Formula, Space group, System, Theory, Result, experiment
In3Al2As2Sb3, "Imm2, no. 44", "neutral antisite indium on the aluminum sublattice (InAl) (next to 2 As and 2 Sb), 30-atom host supercell, chemical potentials taken from the elemental phases", PBE, E_form 0.2 eV, -
B19 TiPt, "Pmma, no. 51", -, r²SCAN, cell length a 4.613 Å; lattice constant b 2.753 Å; c 4.853 Å, "a = 4.592, b = 2.761, c = 4.838 Å (powder, on the paper's own axes)"